NbTaSi (11-20) surface (P3m1), 8.4 Å thick by DFT-PBE → mean distance to the nearest neighbour 2.508 Å, distance between the film's outermost nuclei 7.416 Å, shortest distance between two atoms 2.443 Å
In₃PAs₂ (11-20) surface (P3m1), 6.4 Å thick by hybrid DFT (HSE06) → computed band gap 1.0 eV; vs observed: bulk In3PAs2 (alloy, F-43m): band gap = 0.7 eV (0 K, transmission edge and photoluminescence)
AlAg (11-20) surface (P-6m2), 8.9 Å thick by DFT-PBE → surface energy 0.9 J/m²
alpha-quartz SiO₂ (0001) surface (P3₂21), 7.3 Å thick by DFT-PBEsol → electron affinity 4.9 eV; vs observed: SiO2 (amorphous): electron affinity = 0.9 eV (298 K)
Hf₃S₄Se₂ (Cm) by DFT (LDA) (remark: doubtful: it includes the strain energy of another functional's geometry) → formation energy -1.6 eV per atom
Sb₄Se₃S₃, 2D form by PBE+D3 → formation energy -0.2 eV per atom
FeCu (P4/mmm) by DFT (LDA) → density of states within about 0.4 eV of the Fermi level 0.879 states/eV per atom, spin polarisation near the Fermi level -42.88 %, largest spin moment on one atom 2.243 μB; vs observed: Fe0.5Cu0.5 (alloy, Fm-3m): ordered moment = 2.35 μB (for Fe, low-temperature saturation magnetization)
Al₂Ga₂InP₅ (R3m) by DFT-PBEsol → elastic constant C13 42.73 GPa, elastic constant C33 163.0 GPa, elastic constant C44 39.10 GPa
Bi3AsSe6 (Cm) by PBE+D3(BJ) → volume 27 Å³ per atom
Ca₂N (10-11) surface (R-3m), 9.1 Å thick by DFT (LDA) (remark: doubtful: it includes the strain energy of another functional's geometry) → surface energy 0.7 J/m²
cementite-type Pd₃P (010) surface, 7.4 Å thick by DFT-PBEsol → mean distance to the nearest neighbour 2.283 Å, distance between the film's outermost nuclei 5.990 Å, shortest distance between two atoms 2.269 Å
MoWN₂ (11-20) surface (P6₃/mmc), 4.2 Å thick by PET-OMat-S (machine-learned potential) → surface energy 2.1 J/m²